Computed values

| Compound | Space group | Theory | Remark | Result | experiment |
|---|---|---|---|---|---|
| Ca₃Mg₂₁Mn₄O₃₂ | Cmmm, orthorhombic | r2SCAN+U | - | density 3.66 g/cm³; energy above competing phases 45 meV/atom | - |
| Na2NiN | P-3m1 | r2SCAN meta-GGA | - | energy of the cheapest swap of two unlike atoms 2.52 eV | - |
| CaCuSb | P63/mmc | r2SCAN meta-GGA | - | formation energy -0.79 eV/atom | - |
| MgCu2-type SrAl2 | Fd-3m | r2SCAN meta-GGA | - | shear modulus 40 GPa; Young's modulus 96 GPa | - |
| Ba₄Cu₃O₆(O₂) | Cmcm, orthorhombic | r2SCAN+U+rVV10 | - | largest atomic moment 0.56 μB; magnetisation 0.00 T; lead of parallel spins over the best other order -163 meV per magnetic atom | - |
| LaAsS | P4mm, tetragonal | r2SCAN+rVV10 | - | formation energy -1.90 eV/atom | - |
| Zr₃₆TiAl₁₇C₁₈ | P6̄m2, hexagonal | r2SCAN meta-GGA | - | shear modulus 93 GPa; Young's modulus 224 GPa | - |
| Na₂₂Sb₇S₃₁(111̄) slab | P1, triclinic | r2SCAN meta-GGA | - | surface energy 0.26 J/m2 | - |
| LuCoAl | Pnma, orthorhombic | DFT (PBEsol) | - | density 8.73 g/cm³; energy above competing phases 37 meV/atom; states at Fermi level 0.63 per eV per atom | - |
| bismuth tetratitanate (Bi₂Ti₄O₁₁) | C2/c, monoclinic | r2SCAN+rVV10 | - | volume 12.1 Å³/atom | volume 12.19 Å³/atom (diffraction) |
| Si₃O₃N₂ | Cmc2₁, orthorhombic | HSE06 hybrid DFT | - | computed least direct gap 6.64 eV | - |
| CsHf₂Zr₃N₆ | P3̄m1, trigonal | r2SCAN meta-GGA | - | magnetic moment 0.00 μB/atom | - |
| Sn₂W₈Se₁₁S₁₂ | P3̄, trigonal | G0W0 with spin-orbit coupling | - | computed band gap 0.77 eV | - |
| G-phase Zr₆Pd₁₆Si₇(110) slab | - | r2SCAN meta-GGA | - | surface energy 1.76 J/m2 | - |
| Ba₁₅Cu₈CdW₈O₄₈ | P4̄m2, tetragonal | r2SCAN+U | - | bulk modulus 126 GPa | - |
| Y₂ZrC₂ | P3̄m1, trigonal | r2SCAN meta-GGA | the magnetic order is undecided | magnetic moment 0.08 μB/atom | - |